LiCu2AsS4 in I-42m, No. 121 by SevenNet-0 (machine-learned potential) -> lowest ω_opt(Γ) (< 0 if imaginary) 65.19 cm^-1
HfZrTa2Si2 in I4mm, No. 107 by hybrid DFT (HSE06) -> V/N 17.9 Å^3/atom
Zn7Se5Te2 in R3m by DFT (PBEsol) -> formation energy -0.57 eV atom⁻¹
HgMoO4 in C2/c, No. 15, (100) plane strained biaxially by -2.4% by DD-RSH-CAM -> computed minimum direct band gap 4.639 eV
Cs3Rb3H3BrCl2 in Cm, No. 8 by r²SCAN+D3(BJ)-ATM -> formation energy -1.25 eV atom⁻¹
CaAl2Si2O8 in P-3, No. 147 by rigid-ion Morse (force field) (remark: without LO-TO splitting) -> top zone-centre optical mode 985 cm^-1
LiGeF3 in R3m, No. 160 by DFT (PBEsol) -> formation energy -2.45 eV atom⁻¹
SrCaNI in P-3m1, No. 164 by SG4 -> formation energy -1.17 eV atom⁻¹
B5N4As in I-4 by GFN1-xTB (tight binding) -> V/N 7.2 Å^3/atom
LiAuO2 in Cmcm, No. 63 by DFT (PBEsol) -> lowest ω_opt(Γ) (< 0 if imaginary) -182.2 cm^-1
ZrV4Mo in F-43m by DFT (PBEsol) (remark: doubtful: the average over energy may be far from the value at the Fermi level itself, and can even change the other way) -> density of states within about 0.2 eV of the Fermi energy 1.415 states/eV per atom
InBiO4 in P2/c, No. 13 by DFT (PBEsol) -> lowest ω_opt(Γ) (< 0 if imaginary) 99.17 cm^-1
HfAlSe in P4/nmm, No. 129, lattice fixed to that of HfGaSe by optB86b-vdW -> density of states within about 0.2 eV of the Fermi energy 0.446 states/eV per atom
TaV5Sn6 in Immm, No. 71 by DFT (r2SCAN) -> formation energy -0.04 eV atom⁻¹
Al4As2PSb in I-4 by DFT (PBEsol) (remark: doubtful) -> static dielectric constant 12.0
NaBeP in P-6m2 by DFT (r2SCAN) -> formation energy -0.57 eV atom⁻¹
InAl2PAs2 in I-4m2, No. 119 by DFT (PBEsol) (remark: doubtful) -> static dielectric constant 12.9
Nb3MoO6 in R3 by DFT (PBEsol) (remark: without LO-TO splitting) -> top zone-centre optical mode 592 cm^-1
Zr2Si in I4/mcm, +1.6% biaxial strain in the (001) plane by hybrid DFT (HSE06) -> lowest ω_opt(Γ) (< 0 if imaginary) 147.5 cm^-1
PSF3 in Pmn21, at 1.5 GPa by HSE06+D3 -> computed VBM–CBM gap 6.08 eV
Ti2ZnGa3 in R-3m by PET-MAD-S 1.6 (machine-learned potential) (remark: without LO-TO splitting) -> top zone-centre optical mode 348 cm^-1
Sc4AsSb2Bi in P2/m by hybrid DFT (HSE06) -> V/N 24.4 Å^3/atom
Ag3Al in P-6m2 by DFT (r2SCAN) (remark: without LO-TO splitting) -> top zone-centre optical mode 283 cm^-1
rhombohedral Bi2Se3 in R-3m, No. 166, -1.5% strain applied along the [0001] axis by PET-OMAD-S+D3(BJ) (machine-learned potential) -> strain energy 0.711 meV/atom, uniaxial stress σ (positive in tension) -0.573 GPa
HfNb3 in Fm-3m by MACE-MPA-0 (machine-learned potential) -> elastic constant C11 128.9 GPa, elastic constant C12 113.1 GPa, elastic constant C44 -7.17 GPa
ZrGe2 in Fddd, No. 70, lattice fixed to that of TaGe2 by DFT (r2SCAN) -> density of states within about 0.2 eV of the Fermi energy 0.281 states/eV per atom
SrMg3Cd2 in P6/mmm, No. 191 by OFR2 -> V/N 25.3 Å^3/atom
AlBNP in P3m1, No. 156, P = 5 GPa by M06-2X -> computed VBM–CBM gap 4.23 eV
Rh2ZnAl in Fm-3m, No. 225, +1% strain applied along the [001] axis by MACE-MPA-0 (machine-learned potential) -> strain energy 0.859 meV/atom, uniaxial stress σ (positive in tension) 1.978 GPa
ZrTiNi2Ge4 in P4mm, No. 99 by DFT (r2SCAN) (remark: doubtful: the cells may be in different spin or electronic states, so their differences needn't come from the stated change) -> density of states within about 0.2 eV of the Fermi energy 0.665 states/eV per atom
GaAl2N3 in P-3m1, No. 164, P = 8 GPa by B3PW91 -> computed minimum direct band gap 6.125 eV; vs measured: GaAl2N3 (alloy, P63mc): band gap 4.87 eV (film, optical transmittance and reflectance)
FrPdSe2 in Cmcm by DFT (r2SCAN) (remark: without LO-TO splitting) -> top zone-centre optical mode 265 cm^-1